formula; symmetry; system; method; volume [Å^3/atom]; expt.
In3PAs2; I-4m2, tetragonal; -; GFN1-xTB (tight binding); 27.5; -
ZnGePAs; P3m1; -; PBE+D3; 21.7; -
ordered Mg3Sb1.5As0.5; R-3m, rhombohedral; -; r²SCAN; 27.4; -
β-molybdenum monoboride; -; under an applied pressure of 10 GPa; PET-OMAD-S (machine-learned potential); 9.8; MoB (I41/amd) at ambient pressure: volume 10.23 Å³/atom (diffraction)
CaSe2; I4/mmm, tetragonal; -; PBE; 28.8; -
MnFe2CoNi8; Pmm2; -; PET-OMat-S (machine-learned potential); 11.1; -
Cu2PF; R-3m; at 4 GPa; PBEsol; 11.7; -
InGaTe2; R-3m; -; CHGNet 0.3.0 (machine-learned potential); 30.1; -
ZrNiGe2Si2; C2; -; MACE-MPA-0 (machine-learned potential); 15.9; -
RbNa2NiO3; Pmmn, orthorhombic; -; PBE+U; 17.1; -
copper(I) fluoride (CuF); P6_3mc, hexagonal; -; PBE; 12.0; -
RhCo; R-3m, rhombohedral; -; PBE; 12.8; -
germanium (Ge); P4_32_12, tetragonal; [110] axis strained uniaxially by +0.75%; PBE; 21.7; unstrained Ge (P43212): volume 20.45 Å³/atom (diffraction)
HfGe2TiO8; C2/m, monoclinic; under biaxial strain of +2% in the (010) plane; PET-OMat-S (machine-learned potential); 11.1; -
SrZrPd4Ga4; P4mm, tetragonal; -; PBE; 18.9; -
Li2Ag; R3m, rhombohedral; -; PET-OMAD-S (machine-learned potential); 16.8; -